Calculated properties

cadmium selenide CdSe [P63/mmc, No. 194] by DFT (LDA) => cell volume per atom 21.8 Å^3/atom; vs measured: CdSe (P63mc): volume = 28.05 Å³/atom (diffraction)
SnSi4C5 [P3m1, No. 156], biaxial ε∥ = +1.5%, (0001) plane by GW (G0W0@PBEsol) => computed lowest direct bandgap 3.320 eV
TiTaCSi [R3m] by WC => mean density of states in a window of roughly ±0.2 eV centred on EF 0.594 states/eV per atom, Fermi-surface average of vF 4.365 10⁵ m/s
zirconium titanium sulfide ZrTiS4 [P-4m2, No. 115] by DFT-PBEsol => formation energy from the elements -1.21 eV/atom
cubic ZrBaO3 [Pm-3m, No. 221], +2.4% uniaxial deformation along [111] by rigid-ion Morse (force field) => cell volume per atom 14.9 Å^3/atom; vs measured: unstrained ZrBaO3 (Pm-3m): volume = 14.73 Å³/atom (diffraction)
cobalt antimonide CoSb3 [Im-3, No. 204], +0.5% uniaxial deformation along [111] by MACE-MPA-0 (machine-learned potential) => cell volume per atom 23.8 Å^3/atom; vs measured: unstrained CoSb3 (Im-3): volume = 23.69 Å³/atom (diffraction)
cubic CdCsCl3, (001) in-plane biaxial strain of +3%, no out-of-plane cell relaxation by PET-OMAD-S+D3(BJ) (machine-learned potential) => strain energy 12.88 meV atom⁻¹, average in-plane normal stress (+ tensile, − compressive) 2.288 GPa
zirconium niobium titanium oxide ZrNbTi2O8 [C222, No. 21] by SevenNet-l3i5 (machine-learned potential) => bulk modulus 163 GPa
Au3Ag2Cu2Al2 intermetallic [P3m1, No. 156], at 4.5 gigapascals by EAM (force field) => cell volume per atom 15.4 Å^3/atom
Cd4SeSTe2 [P4/mmm, No. 123] by DFT (LDA) => formation energy from the elements -0.33 eV/atom
NiCoPd intermetallic [P3m1, No. 156] by DFT-PBE => formation energy from the elements 0.07 eV/atom
Fe2RhCo [Cmmm] by MACE-MPA-0 (machine-learned potential) => cell volume per atom 12.7 Å^3/atom
La2Co3Cu3 intermetallic [Pmmm, No. 47], (001) in-plane biaxial strain of +2.4%, no out-of-plane cell relaxation by DFT (LDA) (remark: doubtful) => mean density of states in a window of roughly ±0.2 eV centred on EF 0.686 states/eV per atom, strain energy 9.994 meV atom⁻¹, average in-plane normal stress (+ tensile, − compressive) 5.395 GPa
PtHfS2Se2 [Pm, No. 6] by HSE06@PBE => computed lowest direct bandgap 1.491 eV
platinum nickel silicide PtNi3Si4 [Pm, No. 6], +3.38% shear, axes [100] and [010] by DFT-PBE => average distance from each atom to its closest neighbor 2.317 Å, minimum first-shell distance around Ni 2.262 Å, distance from nickel to the furthest atom in its first coordination sphere 2.806 Å
MoCo intermetallic [R-3m, No. 166], biaxial ε∥ = +0.75%, (0001) plane by DFT-PBE => net magnetic moment μ 0.00 Bohr magnetons per atom
MnFe2Ni3 [Pmma], -0.75% uniaxial strain along [001] by PET-OMat-S (machine-learned potential) => cell volume per atom 11.3 Å^3/atom
VSSe [P-6m2, No. 187], biaxial ε∥ = +1%, (0001) plane by DFT (LDA) => mean density of states in a window of roughly ±0.2 eV centred on EF 0.727 states/eV per atom, spin polarisation in the vicinity of the Fermi level -19.84 %, largest single-site spin moment (m_max) 0.718 μB
indium telluride InTe [P63/mmc, No. 194] by PBE+D3(BJ) => softest optical mode frequency at q = 0 (negative if unstable) 17.39 cm-1
cubic perovskite PbCsBr3, under uniaxial strain of -2.4% in the [111] direction, other dimensions fixed by DFT-PBEsol (remark: without LO-TO splitting) => highest optical phonon frequency at Γ 104 cm-1
MgZn2-type Mn2Th, +3% shear, axes [0001] and [1-100] by DFT (LDA) => net magnetic moment μ 1.46 Bohr magnetons per atom
ZrSiO4 [Cmmm, No. 65] by rigid-ion Morse (force field) (remark: doubtful: it relaxed to a cell whose proportions differ from the given one's by over 8%) => cell volume per atom 10.5 Å^3/atom; vs measured: ZrSiO4 (I41/amd): volume = 10.94 Å³/atom (diffraction)
MgSiP2O8 [Amm2, No. 38] by HSE06@PBE => computed lowest direct bandgap 5.728 eV
strontium hafnium niobium oxide Sr2HfNbO6 [P4/mmm, No. 123] by DFT-PBEsol => softest optical mode frequency at q = 0 (negative if unstable) -138.6 cm-1
RuPtPdNi intermetallic [Pmmm, No. 47] by DFT-PBEsol (remark: without LO-TO splitting) => highest optical phonon frequency at Γ 243 cm-1
indium gallium aluminum antimonide In2GaAl2Sb5 [Cm, No. 8], biaxial ε∥ = -3%, (001) plane by DFT-r2SCAN => hole effective mass mh* harmonically averaged over directions 0.132 m0, strain energy 16.84 meV atom⁻¹, average in-plane normal stress (+ tensile, − compressive) -2.920 GPa
c-BN, biaxial ε∥ = +1%, (001) plane by DFT-PBE => softest optical mode frequency at q = 0 (negative if unstable) 1003 cm-1, relative permittivity εr (electronic contribution, averaged over directions) 4.624; vs measured: unstrained BN (zincblende, F-43m): electronic permittivity = 4.5
MnSb2Se2Te2, 2D slab by vdW-DF2 => conduction-band effective mass 0.10 m0
Ge2STe [P4/nmm, No. 129], at 3 gigapascals by DFT-PBEsol (remark: doubtful) => mean density of states in a window of roughly ±0.2 eV centred on EF 0.063 states/eV per atom
barium lanthanum copper oxide Ba2LaCu3O6 [P4/mmm, No. 123] by DFT-PBE (remark: doubtful) => mean density of states in a window of roughly ±0.4 eV centred on EF 0.274 states/eV per atom
scandium aluminum nitride ScAlN2 [P4/mmm, No. 123], under uniaxial strain of +2% in the [100] direction, other dimensions fixed by DFT-PBEsol => average distance from each atom to its closest neighbor 2.155 Å, minimum first-shell distance around Al 2.155 Å, distance from aluminum to the furthest atom in its first coordination sphere 2.168 Å
indium aluminum oxide InAlO3 [Cm, No. 8] by DFT-PBE => minimum first-shell distance around O 1.796 Å, distance from oxygen to the furthest atom in its first coordination sphere 2.151 Å